Computed values

| compound | space group | system | method | remark | result | lab value |
|---|---|---|---|---|---|---|
| ordered Mg₀.₂Hg₀.₈Te | R3m | (112̄6) face | r²SCAN+rVV10 | - | surface energy σ 0.4 J/m² | - |
| LuCo₃Be₂ | P6/mmm | - | r²SCAN | - | B0 140 GPa | - |
| CaY₃In₄ | R3̄m | (011̄5) face | r²SCAN+rVV10 | - | workfunction 3.4 eV | - |
| CrAsS3 | P-1 | - | r²SCAN+rVV10 | - | mean atomic volume 20 Å3/atom | - |
| Mg₃BiSb | P3m1 | - | Boltzmann equation in r²SCAN | - | mean phonon Γ/ω at 300 K (r2SCAN BTE) 9.64 % | - |
| YGe3 | Cmcm | (130) surface | PBEsol | - | surface energy σ 1.0 J/m² | - |
| Er₂Si₂O₇ | C2/m | - | Boltzmann equation in r²SCAN | - | off-diagonal fraction κOD/κL at 300 K (BTE, r2SCAN) 2.77 %; lattice thermal conductivity anisotropy ratio κ_max/κ_min at 300 K (BTE, r2SCAN) 1.68; r2SCAN phonon thermal conductivity κph in the direction of poorest heat conduction at 300 K 6.54 W/(m·K); mean phonon Γ/ω at 300 K (r2SCAN BTE) 1.70 %; average κL at 300 K (BTE, r2SCAN) 8.63 W/(m·K) | thermal conductivity = 4.6 W/(m K) (polycrystal, 295 K, steady-state thermoreflectance) |
| Cs3FeBr5 | I4/mcm | - | r²SCAN | the magnetic order is undecided | maximum magnetic moment on an individual atom 3.43 μ_B; magnetisation μ0M 0.13 T; magnetic energy difference ΔE = E_other − EFM (lowest-energy other order) 0.0 meV per magnetic atom | - |
| ordered Hg₀.₂Cd₀.₈Se | R3m | (112̄0) face | r²SCAN+rVV10 | - | ionization potential 5.8 eV | - |
| Zr₅Pb₃ | P6₃/mcm | (0001) face | r²SCAN | - | workfunction 3.3 eV | - |
| Sb₃Te₂ | R3̄m | - | G0W0 from r²SCAN | - | hot-electron lifetime at 2 eV (G0W0) 13.0 fs; single-shot GW inelastic MFP of excited electrons at 2 eV 10.7 nm; single-shot GW inelastic MFP of excited electrons at 5 eV 2.0 nm; quasihole lifetime at 2 eV from one-shot GW 5.0 fs; hole λ_inel (2 eV, G₀W₀) 3.6 nm | - |
| HgCd₂ | I4/mmm | - | r²SCAN | - | ratio of the second-largest to the largest principal plasma energy 1; flat-surface absorptance averaged over the solar spectrum 19 %; luminous transmittance in daylight (10 nm film) 15 %; −ε′/ε″ (350 nm) 3.17; R at 350 nm 84 %; variation of reflectance R with polarisation at 350 nm 7 points | - |
| TmCoGe2 | Cmcm | (131) surface, no spin | r²SCAN | - | surface energy σ 1.1 J/m² | - |
| K₄CdP₂ | R3̄m | - | r²SCAN with independent particles and HSE06's gap, at long wavelengths | - | static birefringence Δn (IPA) 0.557; long-wavelength refractive index (IPA) 2.25 | - |
| Ba₂TeBr₂ | P3̄m1 | - | r²SCAN+rVV10 | - | formation energy -2.3 eV/atom | - |
| Pb2CrO5 | C2/m | - | r²SCAN0 | - | calculated smallest direct gap 4.13 eV; volumetric mass density 7.04 g/cm^3; formation energy with respect to competing phases 55 meV per atom | density = 7.073 g/cm³ (phoenicochroite, from unit cell, X-ray) |